First-principles data

PBE run on Al3NSb2 (P3m1), -3.6% biaxial strain in the (0001) plane, other dimensions held finished: mean nearest-neighbour (NN) spacing = 2.273 angstrom, d_min(N–first shell) = 1.859 angstrom, longest N bond length in the first coordination shell = 1.859 angstrom
PBEsol run on Sn6Si5C (P3m1) finished: a-axis lattice constant = 4.066 angstrom, length of lattice vector c = 20.86 angstrom, density = 4.807 g/cm3, mean nearest-neighbour (NN) spacing = 2.457 angstrom
PBEsol run on Hf2NiCu (Amm2), (010) biaxial strain, ε = +1.6% (remark: doubtful: the average over energy may be far from the value at the Fermi level itself, and can even change the other way) finished: density of states N(E) averaged over approximately E_F ± 0.2 eV = 0.979 states/eV per atom
PET-MAD-S 1.6 (machine-learned potential) run on bcc elemental potassium finished: volume = 75.4 Å³ per atom; vs observed: volume 75.62 Å³/atom (diffraction)
r2SCAN run on Sc2GeHfO7 (Cm), (001) biaxial strain, ε = +1% finished: electron effective mass = 1.78 m0
PBE run on Sb2Se3 (diantimony triselenide) (P21/m) finished: E_form = -0.24 eV per atom; vs observed: Sb2Se3 (Pnma): formation enthalpy -128 kJ/mol (at 298.15 K, by direct synthesis calorimetry)
PET-OMat-S (machine-learned potential) run on Ca2MgPdHg (Imm2) finished: E_form = -0.53 eV per atom
PBE run on tetragonal barium metatitanate (P4mm) finished: volume = 13.5 Å³ per atom; vs observed: volume 12.85 Å³/atom (diffraction)